crystal	symmetry	case	expt.	theory	remark	result
monoclinic CaDyV2O6	P21, #4	-	-	r2SCAN+U	-	E_form -3.14 eV/atom
triclinic Cs3Co2Fe2O8	P1, #1	transition: Curie	-	r2SCAN+U fit to orders	-	TC^MFA (total-energy mapping) 2005 K
cubic RhPSe	P213, #198	-	-	r2SCAN+rVV10	-	E_form -0.75 eV/atom
KSr2NCl2	P-3m1	-	-	r2SCAN meta-GGA	-	E_form -1.84 eV/atom
tetragonal Cr3N2	I4/mmm, #139	-	-	DFT (PBE)	-	density 6.54 g/cm3; energy above the convex hull of competing phases 95 meV atom⁻¹; atomisation energy per atom 4.93 eV/atom; density of states at the Fermi level 0.69 per eV per atom
monoclinic Li2PtO3	C2/m, #12	-	band gap 2.3 eV (UV-visible reflectance)	HSE06 hybrid DFT	-	calculated band gap 3.78 eV
monoclinic CsCuVF6	C2/c, #15	-	-	r2SCAN+U	-	V/N 15.6 Å^3/atom
orthorhombic FeNi	Pnma, #62	-	Fe0.5Ni0.5 (alloy, Fm-3m): ordered moment 2.6 μB (for Fe, neutron diffraction and magnetometry); FeNi (fcc, Fm-3m): saturation magnetisation 1.6 T	DFT (PBE)	-	maximum atomic magnetic moment μ_max 2.65 Bohr magnetons; μ_0M_s 1.69 T; magnitude of the spin polarization at the Fermi level 64 %; lowest energy among non-FM spin configurations, referenced to FM 58 meV per magnetic atom
monoclinic Mn9Al	P21, #4	-	-	r2SCAN meta-GGA	-	density 6.09 g/cm3; energy above the convex hull of competing phases 13 meV atom⁻¹; atomisation energy per atom 3.32 eV/atom; density of states at the Fermi level 0.46 per eV per atom
orthorhombic TiGa	Cmcm, #63	-	-	DFT (PBEsol)	-	magnetization M 0.00 μB per atom
BaCoWO6	P312	-	-	r2SCAN+U	-	maximum atomic magnetic moment μ_max 1.00 Bohr magnetons; μ_0M_s 0.00 T; lowest energy among non-FM spin configurations, referenced to FM -1 meV per magnetic atom
hexagonal RbPaS3	P63/mmc, #194	-	-	HSE06 hybrid DFT	-	calculated band gap 2.02 eV
rhombohedral FeCo7Cu	R3, #146	-	-	r2SCAN meta-GGA	-	maximum atomic magnetic moment μ_max 2.94 Bohr magnetons; μ_0M_s 1.88 T; magnitude of the spin polarization at the Fermi level 66 %; lowest energy among non-FM spin configurations, referenced to FM 139.4 meV per magnetic atom
cubic Tl3TaS4	P-43m, #215	-	-	HSEsol	-	E_form -0.65 eV/atom
monoclinic LiV2O5	C2/m, #12	-	LiV2O5 (Cmcm): volume 12.53 Å³/atom (diffraction)	r2SCAN+U	-	V/N 12.7 Å^3/atom
trigonal BiTeI	P3m1, #156	-	optical gap 0.45 eV (295 K, indirect edge, includes energy of participating phonon, absorption edge), density 6.91 g/cm³; BiTeI (P-3m1): band gap 0.38 eV	HSE06+D3	-	calculated minimum direct energy gap 1.56 eV; calculated band gap including spin-orbit coupling 0.24 eV; density 7.21 g/cm3; energy above the convex hull of competing phases -21 meV atom⁻¹
NaLiTl2Se4	I-4	-	-	r2SCAN+rVV10	-	V/N 29.2 Å^3/atom
trigonal CaW2O7	P312, #149	-	-	HSE06 hybrid DFT	-	calculated band gap 6.16 eV
triclinic Ti9O	P-1, #2	-	-	DFT (PBE)	-	V/N 16.0 Å^3/atom
Li2BaSi2	I4/mmm	-	-	r2SCAN meta-GGA	-	V/N 22.3 Å^3/atom
tetragonal Pt3Sn	I4/mmm, #139	-	-	DFT (PBE)	-	modulus of rigidity (G) 45 GPa; Young's modulus 124 GPa
orthorhombic LiMo2O4	Imma, #74	-	-	r2SCAN+U	-	maximum atomic magnetic moment μ_max 1.68 Bohr magnetons; μ_0M_s 0.00 T; lowest energy among non-FM spin configurations, referenced to FM -104 meV per magnetic atom
rhombohedral TlLuO2	R-3m, #166	-	-	r2SCAN+rVV10	-	E_form -2.66 eV/atom
rhombohedral Ag4Zr3O8	R-3m, #166	-	-	DFT (PBE)	-	density 5.86 g/cm3; energy above the convex hull of competing phases 117 meV atom⁻¹; atomisation energy per atom 5.55 eV/atom
triclinic Mg3Sn2P4Po	P1, #1	-	-	r2SCANh	-	calculated band gap 1.93 eV
Cs2AgF5	C2/m	-	-	HSE06, on r2SCAN's cells	-	HSE06 bandgap pressure coefficient dE_g/dP 72.2 meV per GPa
tetragonal MgZnSe2	I-42d, #122	-	-	r2SCAN meta-GGA	-	magnetization M 0.00 μB per atom
rhombohedral Ac2NiCoO6	R-3, #148	transition: Curie	-	r2SCAN linear response	-	Weiss temperature from linear-response exchange parameters 492 K; magnon band width W_mag (linear-response method) 495 meV
beta-BeO	-	-	density 2.69 g/cm³ (rutile, high-temperature form, above about 2050 C); BeO (P63mc): cohesive energy 282.8 kcal/mol	r2SCAN meta-GGA	-	density 2.91 g/cm3; atomisation energy per atom 6.26 eV/atom
cubic BaOsO3	Pm-3m, #221	-	-	r2SCAN meta-GGA	-	density 9.54 g/cm3; energy above the convex hull of competing phases 92 meV atom⁻¹; atomisation energy per atom 5.64 eV/atom; density of states at the Fermi level 0.31 per eV per atom
La2Cu8Zn9	R-3m	-	-	r2SCAN meta-GGA	-	E_form -0.20 eV/atom
tetragonal Pa(BH4)4	I-42m, #121	-	-	r2SCAN+rVV10	the magnetic order is undecided	maximum atomic magnetic moment μ_max 0.81 Bohr magnetons; μ_0M_s 0.08 T; magnitude of the spin polarization at the Fermi level 100 %